Simulation summary

1. stishovite (silica): HSE06 calculated smallest direct gap 7.66 eV; vs expt.: optical gap = 8.75 eV (single crystal, 290 K, optical absorption threshold)
2. Ba3Bi2 (space group R-3c): r2SCAN+rVV10 calculated smallest direct gap 1.02 eV
3. orthorhombic Sr2FeTi2N5 (space group Immm, No. 71): r2SCAN calculated smallest direct gap 0.73 eV, calculated SOC-corrected band gap 0.50 eV
4. orthorhombic MgV3Si2O8 (space group Cmcm, No. 63): r2SCAN+U calculated smallest direct gap 2.65 eV
5. monoclinic LaYTiO5 (space group P2_1/c, No. 14): r2SCAN calculated smallest direct gap 3.07 eV
6. rock salt strontium oxide: HSE06 calculated smallest direct gap 4.89 eV; vs expt.: smallest direct gap = 5.79 eV (NaCl type, single crystal, 2 K, direct gap at X point)
7. orthorhombic silver metasilicate (Ag2SiO3) (space group Cmc2_1, No. 36): HSE06 calculated smallest direct gap 1.98 eV, calculated SOC-corrected band gap 1.65 eV
8. tetragonal Cs2BaSnTe4 (space group I-42m, No. 121): HSE06 calculated smallest direct gap 2.05 eV
9. monoclinic AuTaO4 (space group P2_1/c, No. 14): r2SCAN calculated smallest direct gap 1.03 eV
10. CuSi2O5 (space group C2/m): r2SCAN+U+rVV10 calculated smallest direct gap 3.10 eV
11. orthorhombic La2CuTi4O12 (space group Cmmm, No. 65): HSE06 calculated smallest direct gap 2.61 eV, D_calc 5.44 g/cm³, ΔE vs. competing phases 118 meV atom⁻¹
12. orthorhombic LiScGeS4 (space group Cmcm, No. 63): HSE06 calculated smallest direct gap 1.16 eV
13. orthorhombic FrNdMgPo3 (space group Cmcm, No. 63): r2SCAN+rVV10 (remark: 4f levels left out) calculated smallest direct gap 1.74 eV
14. orthorhombic NaHgAs (space group Cmcm, No. 63): r2SCAN+rVV10 calculated smallest direct gap 1.30 eV
15. tetragonal magnesium acetylide (MgC2) (space group P4_2/mnm, No. 136): HSE06 calculated smallest direct gap 3.99 eV
16. SrVO3 (space group P4mm): HSE06 calculated smallest direct gap 1.97 eV, D_calc 5.36 g/cm³, ΔE vs. competing phases 42 meV atom⁻¹
17. Fe11O16 (space group Cmc21): r2SCAN+U calculated smallest direct gap 0.81 eV
18. orthorhombic Ni2VO4 (space group Cmmm, No. 65): r2SCAN+U calculated smallest direct gap 1.33 eV
19. triclinic CsRb4GeO3(NH)(NH2) (space group P-1, No. 2): B3LYP calculated smallest direct gap 3.23 eV, D_calc 3.66 g/cm³
20. triclinic Li2BiIO5 (space group P-1, No. 2): r2SCAN calculated smallest direct gap 2.40 eV
21. monoclinic BaMgSn2Se6 (space group C2/c, No. 15): r2SCAN calculated smallest direct gap 1.37 eV
22. rhombohedral SiB2CS2 (space group R-3m, No. 166): HSE06 calculated smallest direct gap 3.86 eV
23. hexagonal beryllium sulfide (BeS) (space group P6_3mc, No. 186): HSE06 calculated smallest direct gap 5.73 eV
24. triclinic K8Sr2W4ReO20(AsO4) (space group P1, No. 1), non-spin-polarized: HSE06 calculated smallest direct gap 3.92 eV, D_calc 3.91 g/cm³
25. monoclinic Cu(SO2)4(AsF6)2 (space group P2_1/c, No. 14): HSE06 calculated smallest direct gap 4.57 eV
26. Cu2SiSeS2 (space group Imm2): HSE06 calculated smallest direct gap 1.34 eV
27. monoclinic LaInSe3 (space group C2/m, No. 12): r2SCAN+rVV10 calculated smallest direct gap 1.45 eV
28. trigonal PdTiS2 (space group P3m1, No. 156): r2SCAN+rVV10 calculated smallest direct gap 0.33 eV
29. chrysoberyl (beryllium aluminate): HSE06 calculated smallest direct gap 8.34 eV; vs expt.: band gap = 9.0 eV (single crystal, 300 K, estimate from VUV reflection and luminescence excitation spectra)
30. rock salt zinc oxide (space group Fm-3m, No. 225): HSE06 calculated smallest direct gap 3.94 eV; vs expt.: ZnO (P63mc): band gap = 3.4 eV (298 K)
31. Cu3BO6 (space group Pnma): HSE06 calculated smallest direct gap 1.70 eV
32. Ge2ON2 (space group Cc): HSE06 calculated smallest direct gap 3.26 eV, calculated SOC-corrected band gap 3.23 eV